Simulation summary

We ran GGA-PBE on cadmium zinc tin oxide (CdZnSnO₄) [Pmma, #51] (+1.6% biaxial strain in the (001) plane) and found that its electron effective mass is 0.15 m_e.
When Si (Fd-3m) is measured, the Young's modulus is 163 GPa, the microindentation hardness is 1150 kgf/mm² and the longitudinal speed of sound is 9101 m/s, or 9.101 km/s. When Si (diamond, Fd-3m) is measured, the shear modulus is 67 GPa (298 K, in the (111) plane) and the Poisson's ratio is 0.22 (single crystal). We ran PET-OMat-S (machine-learned potential) on 2H-Si and found that its shear modulus (Hill average) is 63.35 GPa, its Young's modulus (Hill average) is 154.5 GPa, its energy relative to the Ia-3 structure is -148.6 meV/atom, its Poisson's ratio (Hill average) is 0.220, its Vickers hardness (empirical estimate) is 9.566 GPa and its longitudinal speed of sound in a polycrystal is 8.788 km/s.
We ran PET-OMat-S (machine-learned potential) on ruthenium cobalt palladium silicide (Ru₂CoPdSi₈) [R3m, #160] and found that its bulk modulus is 152 GPa.
We ran rev-vdW-DF2 on iron niobium sulfide (FeNbS₄) [Pm, #6] and found that its density is 4.442 g/cm³, its mean distance to the nearest neighbour is 2.327 Å, its lattice constant a is 5.552 Å, its lattice constant b is 3.280 Å, its lattice constant c is 11.37 Å and its β of the conventional cell is 90.35 °.
When aluminum niobium nitride (Al₃Nb₃N₈) [Pm, #6] is calculated with GGA-PBEsol, the hole mass (harmonic mean over directions) is 1.594 m_e.
We ran GGA-PBE on BaPbHf2O6 [P4/mmm] (remark: doubtful: it includes the strain energy of another functional's geometry) and found that its formation energy is -2.88 eV/atom.
In the lab, CdCr2S4 (spinel, Fd-3m) shows a saturation moment per atom of 0.793 μB (single crystal, 4.2 K, vapor transport grown). When spinel CdCr2S4 [Fd-3m] (spins alternating (001) planes) is calculated with LAK, the magnetic moment is 0.00 μB/atom.
When a sheet of WTe2 (+1.6% uniaxial strain in its plane, at right angles to a shortest lattice vector, other dimensions held) is calculated with HSE06@PBE, the electron affinity is 3.24 eV.
When fluorite HfH₂ [Fm3̄m, #225] is calculated with GGA-PBE (remark: doubtful: the cell is unstable against strain in DFT), the elastic constant C11 is 90.43 GPa, the elastic constant C12 is 178.2 GPa and the elastic constant C44 is -43.98 GPa.
When hafnium zirconium vanadium nitride (HfZrVN₃) [P3m1, #156] (on the lattice of HfZrTiN3) is calculated with r²SCAN, the density of states within about 0.2 eV of the Fermi level is 0.507 states/eV per atom.
In the lab, unstrained RuAl (Pm-3m) shows a volume of 13.39 Å³/atom (diffraction). When CsCl-type RuAl (+3% biaxial strain in the (001) plane) is calculated with GGA-PBE, the volume is 14.0 Å³/atom.
When a sheet of HfTiS6 is calculated with GGA-PBEsol (remark: doubtful), the ionization potential is 5.73 eV.
When ordered MoSe₀.₅Te₁.₅ [P3m1, #156] is calculated with rev-vdW-DF2 (remark: doubtful: it includes the strain energy of another functional's geometry), the formation energy is -0.29 eV/atom.
When copper gallium aluminum oxide (Cu₂GaAlO₄) [C2/m, #12] is calculated with GGA-PBE, the electron effective mass is 0.51 m_e.
We ran GGA-PBEsol on L21 VCo₂Sn and found that its bulk modulus is 197 GPa.
We ran GGA-PBEsol on copper bismuth oxide (CuBiO₂) [P4mm, #99] (at 2 GPa) and found that its volume is 13.6 Å³/atom.
We ran SevenNet-0 (machine-learned potential) on ordered Ga₀.₈Al₀.₂As [Imm2, #44] (-0.75% uniaxial strain along [100]) and found that its volume is 23.7 Å³/atom.
When gallium aluminum oxide (GaAlO₃) [R3c, #161] is calculated with MACE-MPA-0 (machine-learned potential), the lowest optical phonon at the zone centre (negative if imaginary) is 185.3 cm⁻¹.
We ran LDA on Mo4Se5Te3 [Pm] and found that its hole mass (harmonic mean over directions) is 1.341 m_e.
When yttrium scandium indium nitride (Y₃Sc₄InN₈) [Pm, #6] is calculated with MACE-MPA-0 (machine-learned potential), the shear modulus (Hill average) is 127.4 GPa, the Young's modulus (Hill average) is 308.2 GPa, the Poisson's ratio (Hill average) is 0.210, the longitudinal speed of sound in a polycrystal is 8.014 km/s, the transverse speed of sound in a polycrystal is 4.857 km/s and the elastic Debye temperature is 680.6 K.
We ran GGA-PBEsol on cadmium zinc nitride (Cd₂ZnN₂) [I4/mmm, #139] and found that its volume is 14.5 Å³/atom.
When the Fe-Pt-Ni compound FePt₂Ni₄ [R3̄m, #166] is calculated with RPBE, the magnetic moment is 0.86 μB/atom.
We ran r²SCAN on ordered Cd₀.₇₅Zn₀.₂₅S [Cm, #8] (-1.2% uniaxial strain along [100]) and found that its lattice constant a is 14.88 Å, its lattice constant b is 4.075 Å, its lattice constant c is 7.060 Å, its density is 4.629 g/cm³, its mean distance to the nearest neighbour is 2.437 Å and its shortest distance from Cd to its first shell of neighbours is 2.505 Å.
We ran r²SCAN on MgSiSb₂ [R3m, #160] and found that its volume is 30.9 Å³/atom.